First-principles data

At the r²SCAN level, rock-salt BaO in Fm-3m (remark: without LO-TO splitting) shows a highest zone-center phonon of 119 cm-1. As measured, BaO (Fm-3m) has a highest zone-centre phonon of 146 cm⁻¹ (infrared TO mode).
According to PET-OMAD-S (machine-learned potential), TaNbWC3 in P3m1 (remark: without LO-TO splitting) has a highest zone-center phonon of 690 cm-1.
At the PET-OMat-S (machine-learned potential) level, Co5Ag6Ir in P3m1 (remark: without LO-TO splitting) shows a highest zone-center phonon of 263 cm-1.
At the PET-OMat-S+D3(BJ) (machine-learned potential) level, Al2NP in R3m (-2.25% [0001] uniaxial strain, lateral dimensions fixed) (remark: without LO-TO splitting) shows a highest zone-center phonon of 677 cm-1.
At the GFN1-xTB (tight binding) level, ordered Ge0.25Si0.75 in P-4m2 (-1.5% (001) biaxial strain) (remark: without LO-TO splitting) shows a highest zone-center phonon of 447 cm-1. When Ge0.25Si0.75 (diamond-type random alloy, Fd-3m) is measured, the highest zone-centre phonon is 502 cm⁻¹ (film, 300 K, Raman scattering).
According to MACE-MPA-0 (machine-learned potential), rutile-type VF2 (+1% (001) biaxial strain) (remark: without LO-TO splitting) has a highest zone-center phonon of 416 cm-1.
At the GGA-PBE level, YIn2N3 in P-3m1 (remark: without LO-TO splitting) shows a highest zone-center phonon of 546 cm-1.
At the GGA-PBE level, ThCr2Si2-type LaPd2As2 (-2% (001) biaxial strain) (remark: without LO-TO splitting) shows a highest zone-center phonon of 221 cm-1.